Calculated properties

| Crystal | Symmetry | System | Method | Result | expt. |
|---|---|---|---|---|---|
| In₃AlP₂As₂ | P3m1 | silicon at the arsenic position (SiAs) (next to 4 In), site fraction 1/8 | GGA-PBEsol | substitution energy 1.26 eV | - |
| rock salt cesium fluoride | Fm3̄m | - | SevenNet-l3i5+D3(BJ) (machine-learned potential) | atomic volume 27.7 Å^3/atom | volume 27.11 Å³/atom (diffraction) |